First-principles data

cubic SnMoO4 (space group P2_13) by GAM → average volume per atom 19 Å3/atom
ZnTe (space group P6422), -1.2% biaxial strain in the (11-20) plane by HSE → average volume per atom 26 Å3/atom [experiment: unstrained ZnTe (F-43m): volume = 28.22 Å³/atom (diffraction)]
monoclinic Al3In4P6Sb (space group Cm) by r²SCAN → average volume per atom 24 Å3/atom
rhombohedral SnZnF6 (space group R-3) by HSE → average volume per atom 15 Å3/atom [experiment: volume = 13.55 Å³/atom (diffraction)]